First-principles data

With GGA-PBEsol, we obtain for B2 YCu a density of states within about 0.2 eV of the Fermi energy of 0.578 states/eV per atom, a Fermi velocity averaged over the Fermi surface of 5.885 10⁵ m/s, a polycrystalline shear modulus in the Voigt-Reuss-Hill approximation of 38.46 GPa, a VRH Young's modulus of 99.51 GPa, a C11 of 127.1 GPa and a C12 of 57.08 GPa. As measured, YCu (Pm-3m) has a C11 of 113.4 GPa (300 K, experiment quoted from Morris et al. 2004) and a C12 of 48.4 GPa (300 K, experiment quoted from Morris et al. 2004).
With GGA-PBE, we obtain for AlB2P2As [I-4m2] a mh* (harmonic average over directions) of 0.288 mₑ.
With WC, we obtain for ordered Sn0.5Ge0.5 [F-43m] (-1.5% biaxial strain parallel to (001)) a V/N of 28.1 Å^3/atom.
Calculations on delta′-NbN [P63/mmc] (-1% biaxial strain in the (0001) plane) with GGA-PBEsol (remark: without LO-TO splitting) yield a highest optical phonon frequency at Γ of 672 cm-1.